Simulation summary

| formula | space group | case | functional | remark | result | measured |
|---|---|---|---|---|---|---|
| Al2SeS | P-3m1, trigonal | - | PBE+D3(BJ) | - | D_calc 2.988 g/cm^3; mean NN distance 2.382 Å; lattice parameter a 3.636 Å; c 16.02 Å; mean bond length between the Al site and its 4 nearest neighbours 2.428 Å | - |
| cubic BaTiO3 | Pm-3m, cubic | -1.6% [110] uniaxial strain | r2SCAN | - | strain energy 3.147 meV atom⁻¹; uniaxial tensile stress (negative in compression) -4.992 GPa | - |
| InGaAlP3 | Cm | - | PBE | - | D_calc 3.731 g/cm^3; mean NN distance 2.412 Å; lattice parameter a 14.85 Å; unit-cell edge length b 3.982 Å; c 9.518 Å; lattice parameter β (conventional cell) 105.6 deg | - |
| scandium indium nitride ScInN2 | P3m1, trigonal | - | PBE | - | C33 162.3 GPa; C44 47.08 GPa | - |
| Ge2BiSbTeSe4 | Cm, monoclinic | (100) in-plane biaxial strain of -2.4% | PBE | doubtful | strain energy 8.647 meV atom⁻¹ | - |
| cadmium mercury sulfide CdHgS2 | Cm, monoclinic | -0.5% [100] uniaxial strain | AM05 | - | hole effective mass (harmonic mean over directions) 0.200 m_e; strain energy 0.093 meV atom⁻¹; uniaxial tensile stress (negative in compression) -0.236 GPa | - |
| BaCr4O9 | P-6c2 | - | PBE+U | - | largest atomic spin magnetic moment 2.960 Bohr magnetons | - |
| Ba2CuCrF8 | Fmmm | - | PET-OMat-S (machine-learned potential) | - | lowest zone-centre optic mode frequency (negative when imaginary) 55.83 cm^-1 | - |
| manganese magnesium selenide MnMgSe2 | R3m, rhombohedral | - | PBEsol | not the ground state | hole effective mass (harmonic mean over directions) 0.295 m_e; largest atomic spin magnetic moment 4.328 Bohr magnetons | - |
| cubic ZrO2 | Fm-3m, cubic | pressurized to 12 GPa | PBEsol | - | mean atomic volume 10.4 Å^3/atom | ZrO2 (Fm-3m) at ambient pressure: volume = 11.34 Å³/atom (diffraction) |
| Sb4S3Se3 | P2/m, monoclinic | - | PBE+D3(BJ) | - | formation energy -0.30 eV/atom | - |
| Li3AsO4 | Pnma | on the lattice of Li3PO4 | LDA | doubtful | hole effective mass (harmonic mean over directions) 4.445 m_e | - |
| InGaSe2 | R3m | on the lattice of InGaS2 | PBE+D3 | - | calculated Eg^dir 0.854 eV | - |
| indium gallium aluminum nitride InGaAl2N4 | I-42m, tetragonal | - | MACE-MPA-0 (machine-learned potential) | - | mean atomic volume 12.0 Å^3/atom | - |
| GeSiO4 | Pmn21 | - | PBEsol | - | largest Si–ligand distance in the first coordination shell 1.812 Å | - |
| tantalum niobium vanadium nitride TaNbV2N4 | Pmm2, orthorhombic | - | PET-OMat-S (machine-learned potential) | - | Voigt–Reuss–Hill shear modulus 223.7 GPa; Hill-averaged Young's modulus 547.4 GPa | - |
| MoSe2 | - | sheet | PBEsol+SOC | - | calculated band-gap energy 1.48 eV | - |
| GeWO5 | I4mm, tetragonal | pressurized to 4.5 GPa | PBE | - | calculated Eg^dir 2.359 eV | - |
| Ti5Mo2C3N4 | Imm2, orthorhombic | (100) in-plane biaxial strain of +3% | vdW-DF-cx | - | calculated band-gap energy 0.00 eV | - |
| Ti-Nb-Mo compound Ti2NbMo3 | Cmmm, orthorhombic | (001) in-plane biaxial strain of +2.4% | PBEsol | - | density of electronic states g(E) within roughly 0.2 eV on either side of the Fermi level 0.999 states/eV per atom; strain energy 13.02 meV atom⁻¹; average of the two in-plane principal stresses (tension taken as positive) 5.793 GPa | - |
| anatase HfO2 | - | - | r2SCAN | - | polycrystalline shear wave velocity 2.432 km/s; Debye temperature ΘD from the average sound velocity 339.3 K | HfO2 (P21/c): Debye temperature = 484 K (polycrystal, from elastic constants, from sonic-resonance elastic moduli) |
| Fe-Ni-Zn-Al compound FeNi2ZnAl2 | Pm, monoclinic | - | PBE | - | density of electronic states g(E) within roughly 0.4 eV on either side of the Fermi level 0.610 states/eV per atom; spin polarization P close to the Fermi level -11.93 %; largest atomic spin magnetic moment 0.780 Bohr magnetons | - |
| Ba2PbSnO6 | I4/m | at 6 GPa | AM05 | - | calculated Eg^dir 0.521 eV | - |
| W4Se5Te3 | P3m1, trigonal | -1% [1-100] uniaxial strain | LDA | doubtful | me* 0.43 m_e | - |
| cubic ZnSe | - | (001) in-plane biaxial strain of -1% | Stillinger-Weber (force field) | - | mean atomic volume 22.6 Å^3/atom | unstrained ZnSe (F-43m): volume = 22.55 Å³/atom (diffraction) |
| zirconium tin titanium oxide Zr2SnTiO8 | I-42m, tetragonal | - | rigid-ion Morse (force field) | without LO-TO splitting | highest-frequency Γ mode without LO–TO splitting 862 cm^-1 | - |
| In6N5P | P3m1 | - | PET-MAD-S 1.6 (machine-learned potential) | - | mean atomic volume 17.0 Å^3/atom | - |
| B2 CoGa | Pm-3m, cubic | under biaxial strain of +3% in the (110) plane, other dimensions fixed | PBE | - | lowest zone-centre optic mode frequency (negative when imaginary) 180.0 cm^-1 | - |
| lanthanum titanium aluminum sulfide La2TiAlS6 | P4/mmm, tetragonal | - | MACE-MPA-0 (machine-learned potential) | without LO-TO splitting | highest-frequency Γ mode without LO–TO splitting 398 cm^-1 | - |
| eta2-AlCu | C2/m | +1.2% biaxial strain in the (001) plane | LDA | - | density of electronic states g(E) within roughly 0.2 eV on either side of the Fermi level 0.205 states/eV per atom; strain energy 3.221 meV atom⁻¹; average of the two in-plane principal stresses (tension taken as positive) 3.203 GPa | - |
| Ni | Fm-3m | at 4.5 GPa | WC | - | total magnetic moment per atom 0.61 μB per atom | Ni (Fm-3m) at ambient pressure: saturation moment per atom = 0.6 μB (bulk) |
| face-centered cubic Au | - | - | EAM (force field) | - | mean atomic volume 17.0 Å^3/atom | volume = 16.96 Å³/atom (diffraction) |